Compound & Symmetry & Case & Theory & Result & expt. \\
\hline
SmSeO$_3$Cl(010) & Pnma & film thickness 3.6 Å & PBEsol & avg. NN distance r$_{NN}$ 1.978 Å; z$_{max}$ − z$_{min}$ of the slab's atomic positions 2.551 Å; smallest interatomic separation 1.714 Å & - \\
Gd2BiO2 & I4/mmm & (100) surface, 5.8 Å film & HSE06 & N(E) within ~0.2 eV of E$_F$ 0.159 states/eV per atom; largest local magnetic moment (spin contribution) 6.937 μB & - \\
Nb2Se3 & P3m1 & sheet, 3 layers & HISS & calculated energy gap 0.00 eV & bulk Nb2Se3 (P21/m): band gap = 0 eV (a metal, no gap) \\
Sn$_6$Au$_2$Pd & C2/m & - & HSE12s & N(E) within ~0.2 eV of E$_F$ 0.345 states/eV per atom & - \\